Computed values

Task: estimate the r2SCANh result for orthorhombic Ru₂Si₃.
Answer: magnetic moment per atom 0.00 μB/atom

Q: What does r2SCAN give for Ag₃Hf₅N (P6₃/mcm) (spin-restricted)?
A: The formation energy is -0.38 eV atom⁻¹.

Q: What does r2SCAN give for YO₂H (P2₁/m)?
A: The separation between the self-trapped electron level and the bottom of the conduction band is 2.52 eV, the energy gain on self-trapping of an excess electron is 0.43 eV and the Y-site electron polaron level below the conduction band edge is 0.00 eV.

Q: What does r2SCAN give for the (021) facet of Co₅Sc₂B₄ (Fmmm) (spin-restricted)?
A: The specific surface energy is 2.62 J/m².

Q: What does r2SCAN give for Ti₃C₂N (Immm)?
A: The formation energy is -1.32 eV atom⁻¹.

Task: estimate the r2SCAN result for the (110) facet of NbCu₃Se₂S₂ (Cmm2).
Answer: IP 4.77 eV

Task: estimate the r2SCAN result for Al₄₇CrSc₁₆ (I4/mmm).
Answer: formation energy -0.47 eV atom⁻¹

Task: estimate the r2SCAN result for the (011) facet of Mo₂KSbO₈ (P-1).
Answer: IP 6.13 eV

Q: What does r2SCAN give for Sn₂CuSr (Cmcm)?
A: The theoretical band gap E_g is 0.00 eV.

Task: estimate the r2SCAN+rVV10 result for Zr₃TeCl₇ (P-3m1) (remark: the magnetic order is undecided).
Answer: largest local moment 0.50 μB, magnetic polarization J 0.12 T and energy of the lowest non-ferromagnetic order relative to the ferromagnetic state 0.0 meV per magnetic atom

Task: estimate the HSE06 result for Mg4SiS6 (Cc).
Answer: theoretical band gap E_g 3.82 eV

Q: What does r2SCAN give for the (101) facet of Ag₂Mg₁₀Y (Fmmm)?
A: The specific surface energy is 0.93 J/m².

Task: estimate the r2SCAN result for CuPt₂La₃ (Pnma).
Answer: B_0 65 GPa

Q: What does HSE06 give for a neutral O vacancy in LaLuO3 (Pnma)?
A: The vacancy-induced Δμ_tot is 0.00 μB.

Task: estimate the r2SCAN result for GaAu₂Mg (P6₃/mmc).
Answer: shear modulus μ 41 GPa and modulus of elasticity in tension 108 GPa

Task: estimate the HSE06 result for TlKCO₃ (C2/m).
Answer: theoretical E_g (direct) 3.69 eV

Task: estimate the r2SCAN+rVV10 result for the (110) facet of Pb₂BrClF₂ (P4/nmm).
Answer: VBM depth below vacuum (semi-local functional) 6.63 eV and depth of the conduction band minimum below the vacuum level in semilocal DFT 3.46 eV

Q: What does r2SCAN give for Zr₃Sc₂Ge₄ (P4₁2₁2)?
A: The formation energy is -0.90 eV atom⁻¹.

Q: What does r2SCAN give for CdRu₃Ta₂ (P4/mmm)?
A: The density is 13.39 g/cc, the E_hull (compound itself excluded from the hull) is -32 meV/atom, the cohesive energy of the solid is 6.35 eV atom⁻¹ and the electronic DOS g(E_F) is 0.25 per eV per atom.

Task: estimate the r2SCAN+rVV10 result for InCdAsS (R3m).
Answer: theoretical E_g (direct) 0.53 eV

Q: What does HSE06 give for Ga₁₆ScLa₁₅O₄₈ (R32)?
A: The theoretical band gap E_g is 5.47 eV.

Task: estimate the r2SCAN result for B2 CdSr.
Answer: volume 33.0 Å³/atom
When CdSr (Pm-3m) is measured, the volume is 32.07 Å³/atom (diffraction).

Q: What does r2SCAN+rVV10 give for the (100) facet of SnCdCu₂Te₃Se (Cm) (remark: may be polar)?
A: The specific surface energy is 0.50 J/m².

Task: estimate the HSE06 result for InYSe₃ (Cmc2₁).
Answer: theoretical band gap E_g 2.25 eV